Computed values

With PBEsol, we obtain for altaite (PbTe) a VRH shear modulus G of 27.32 GPa, a Hill Young's modulus EH of 68.24 GPa, a single-crystal elastic constant C11 of 126.3 GPa, a single-crystal elastic constant C12 of 4.74 GPa, a single-crystal elastic constant C44 of 14.92 GPa and a ν_VRH of 0.249. In experiments on it, the shear modulus is 21.1 GPa (300 K, from measured sound speeds, ultrasonic pulse-echo), the Young's modulus is 54.1 GPa (rock salt, ultrasonic sound velocity), the C11 is 107.5 GPa (single crystal), the C12 is 7.7 GPa (300 K), the C44 is 13.43 GPa (rock salt, 300 K) and the Poisson's ratio is 0.26. Calculations on NaN3 (R-3m, rhombohedral) (3 GPa) with PBEsol yield a ΔV/V0 of -9.604 %. Calculations on half-Heusler ScNiSb (F-43m) (+1.5% biaxial strain in the (001) plane) with PBEsol yield an E_strained − E_unstrained of 5.845 meV per atom and a mean biaxial stress (tension positive) of 3.430 GPa. Calculations on Nb2TaZrN4 (P-6m2, hexagonal) with PET-OMAD-S (machine-learned potential) yield a volume per atom of 10.7 Å^3/atom. With PET-OMAD-S (machine-learned potential), we obtain for InAgSe2 (R-3m, rhombohedral) a single-crystal elastic constant C44 of 26.43 GPa, a ν_VRH of 0.343, a polycrystalline P-wave velocity of 3.721 km s⁻¹, a transverse sound velocity vt of the polycrystalline aggregate of 1.817 km s⁻¹ and a Debye temperature from elastic constants of 218.0 K. Experimentally, InAgSe2 (chalcopyrite, I-42d) has a Debye temperature of 138 K (single crystal). Experimentally, InAgSe2 (tetragonal chalcopyrite, I-42d) has a longitudinal speed of sound of 3.296 km/s (ceramic, ultrasonic resonance interference) and a transverse speed of sound of 1.515 km/s (ceramic, ultrasonic resonance interference). Calculations on hexagonal K3Sb with WC yield a calculated minimum direct band gap of 0.475 eV. In experiments on it, the band gap is 1.1 eV (hexagonal, n-type photocathode). Calculations on HfTiCN (P3m1, trigonal) with r²SCAN yield an orientation-averaged ρλ product of 13.15 10⁻¹⁶ Ω m², an in-plane ρλ product of 20.38 10⁻¹⁶ Ω m², a product of resistivity and electron mean free path along the c direction of 7.694 10⁻¹⁶ Ω m², a ν_VRH of 0.253, a polycrystalline P-wave velocity of 6.900 km s⁻¹ and a transverse sound velocity vt of the polycrystalline aggregate of 3.966 km s⁻¹. Experiment gives HfTiCN (alloy, Fm-3m) a Poisson's ratio of 0.21 (sound velocity). Calculations on calcite-type InBO3 with PBE0@PBE yield a calculated minimum direct band gap of 5.907 eV. Calculations on AlBN2 (P-4m2, tetragonal) with HSE06 yield a calculated VBM–CBM gap of 4.40 eV. Calculations on GaBNP (P3m1) (-1.5% biaxial strain in the (0001) plane) with CHGNet 0.3.0 (machine-learned potential) yield an E_strained − E_unstrained of 3.439 meV per atom and a mean biaxial stress (tension positive) of -2.363 GPa. Calculations on VP2 (P6/mmm) with PBEsol yield an electronic density of states near the Fermi level (within about 0.2 eV) of 0.837 states/eV per atom and a mean Fermi velocity ⟨vF⟩ of 4.963 10⁵ m/s. With PBE+U, we obtain for delafossite CuLaO2 (R-3m, rhombohedral) a volume per atom of 18.6 Å^3/atom. When it is measured, the volume is 18.10 Å³/atom (diffraction). Calculations on cubic Na2S (+1% (001) biaxial strain) with PET-OMAD-S (machine-learned potential) yield an E_strained − E_unstrained of 0.793 meV per atom and a mean biaxial stress (tension positive) of 0.544 GPa. With r²SCAN, we obtain for Mo2CAl (P-6m2, hexagonal) an E_form of -0.11 eV per atom. With PBEsol, we obtain for Al2ScYN4 (R-3m, rhombohedral) an E_form of -1.51 eV per atom. With CHGNet 0.3.0 (machine-learned potential), we obtain for delafossite InAgO2 (R-3m, rhombohedral) (+4.5% (0001) biaxial strain) an E_strained − E_unstrained of 24.77 meV per atom and a mean biaxial stress (tension positive) of 5.282 GPa.